CdZnS2 (P3m1); PBE; hole mass (harmonic mean over directions): 0.380 m_e; shear modulus (Hill average): 22.36 GPa; Young's modulus (Hill average): 59.51 GPa; elastic constant C11: 86.43 GPa; elastic constant C12: 43.90 GPa
Zn₃S₂Se (Cm); r2SCAN; formation energy: -0.93 eV/atom
NaRhO2 (R-3m); r2SCAN (remark: doubtful); density of states within about 0.2 eV of the Fermi level: 0.110 states/eV per atom
spinel CdIn₂O₄, lattice fixed to that of ZnIn₂O₄; PBE; shear modulus (Hill average): 34.67 GPa; Young's modulus (Hill average): 98.06 GPa; elastic constant C11: 213.8 GPa; elastic constant C12: 178.6 GPa; elastic constant C44: 54.46 GPa
NaBiSeTe (R3m); PBEsol; lowest optical phonon at the zone centre (negative if imaginary): 76.07 cm⁻¹
TiCrN₂ (titanium chromium nitride) (P3̄m1), biaxial ε_∥ = +1%, (0001) plane; PBEsol; density of states within about 0.4 eV of the Fermi level: 0.594 states/eV per atom; spin polarisation near the Fermi level: 31.35 %; largest spin moment on one atom: 2.341 μB; energy relative to the unstrained cell: 2.878 meV/atom; mean in-plane stress, positive in tension: 5.416 GPa
ZnIn₂SiO₆ (R3̄), biaxial ε_∥ = +3%, (0001) plane; PBE (remark: doubtful); hole mass (harmonic mean over directions): 2.148 m_e
Mg2Zn3O5 (Immm), at 4 GPa; PBE; computed smallest direct gap: 0.707 eV [expt.: Zn0.6Mg0.4O (alloy, wurtzite, P63mc): optical gap 4.35 eV (film, 298 K, direct-gap plot, excitonic edge, barrier layer, optical transmittance)]
AlZrTaC3 (C2/c); LDA (remark: doubtful: it includes the strain energy of another functional's geometry); formation energy: -0.34 eV/atom
GeSi₂O₆ (C222), (001) plane strained biaxially by +2.4%, remaining dimensions unchanged; PBE; energy relative to the unstrained cell: 12.27 meV/atom; mean in-plane stress, positive in tension: 5.342 GPa
Zn₈SnSiGe₂ (I4/mmm); LDA (remark: without LO-TO splitting); highest zone-center phonon: 315 cm-1
K-La-Bi compound KLaBi (I4/mmm); PBE+D4; computed band gap: 0.00 eV
SnTiS₂Se₂ (P3m1); GW (G0W0@PBE); computed band gap: 0.85 eV
Heusler Rh2CuSn (Fm-3m), +1.2% biaxial strain in the (001) plane; r2SCAN; volume: 14.7 Å³/atom [expt.: unstrained Rh2CuSn (Fm-3m): volume 14.51 Å³/atom (diffraction)]
SrBaTi₂O₆ (strontium barium titanium oxide) (P4/mmm), lattice fixed to that of SrBaHf₂O₆; PBEsol (remark: doubtful); electron effective mass: 0.64 m_e
GaAlBN₃ (C222₁); PBE (remark: doubtful); hole mass (harmonic mean over directions): 0.977 m_e
AgCuS (silver copper sulfide) (P4/nmm), at 12 GPa; PBEsol; computed band gap: 0.00 eV [expt.: AgCuS (room-temperature orthorhombic (beta), Cmc21) at ambient pressure: band gap 1.25 eV (powder, 300 K, diffuse reflectance)]
Hf₂GeSiO₈ (Cmm2); SevenNet-l3i5 (machine-learned potential); volume: 10.7 Å³/atom
Bi₂FeAlO₆ (bismuth iron aluminum oxide) (R3), biaxial ε_∥ = +2%, (0001) plane; mBJ (remark: not the ground state); computed band gap: 2.17 eV
Al₂PAs (Cm), lattice fixed to that of Ga₂PAs; PBE; hole mass (harmonic mean over directions): 0.289 m_e
tetragonal YOCl (P4/nmm), +1.5% biaxial strain in the (001) plane; mBJ; electron effective mass: 1.00 m_e
BaCr2Bi2O (P4/mmm); LAK; magnetic moment: 1.00 μB/atom
MgZnO2 (P3m1); r2SCAN+D3(BJ) (remark: doubtful: it includes the strain energy of another functional's geometry); energy relative to the C2 structure: -17.55 meV/atom
HoMn₁₂B₆ (holmium manganese boride) (R3̄m); PBE; lattice constant a: 9.532 Å; lattice constant c: 7.450 Å